* Ca4NiCu3 (Pmm2): PBEsol lattice constant a 4.062 Å, cell length b 4.144 Å, unit-cell edge length c 10.60 Å, density 3.811 g cm⁻³, avg. NN distance rNN 2.678 Å
* Cu6Pd2Sn3Sb (Pmm2): HSE06 volume 17.6 Å^3/atom
* Li3NpS4 (Fmmm): PBEsol net spin moment 0.25 μB per atom
* C30H12O4 (P-1): LDA calculated lowest direct bandgap 1.444 eV; vs measured: C30H12O4 (P-1): optical gap = 2.2 eV (film, UV-vis absorption onset)
* AlBiS (Cmc21), -3% biaxial strain in the (001) plane: MACE-MPA-0 (machine-learned potential) volume 26.8 Å^3/atom
* Mn5Ga2Ge (I-4m2): PET-OMat-S (machine-learned potential) (remark: not the ground state) volume 12.7 Å^3/atom
* USSe (Pnma): r2SCAN largest atomic spin magnetic moment 1.926 μ_B
* chalcostibite copper antimony disulphide, under an applied pressure of 4.5 GPa: r2SCANh calculated VBM–CBM gap 1.69 eV; vs measured: CuSbS2 (Pnma) at ambient pressure: band gap = 1.5 eV
* Ti4ZrC4 (I4/m): PET-MAD-S 1.6 (machine-learned potential) incompressibility 182 GPa
* SrRhIrGe2 (I-4m2), (110) in-plane biaxial strain of +1.5%: r2SCAN density of states N(E) averaged over approximately EF ± 0.2 eV 0.246 states/eV per atom, E_strained − E_unstrained 4.898 meV atom⁻¹, direction-averaged in-plane stress σip (positive for tension) 2.801 GPa
* ordered CuInS0.5Se1.5 (P1): PET-OMat-S+D3(BJ) (machine-learned potential) lowest optical phonon frequency at Γ (imaginary shown as negative) 35.78 1/cm
* ordered W0.75Mo0.25O3 (I4mm), under an applied pressure of 9 GPa: HSE06 volume 13.2 Å^3/atom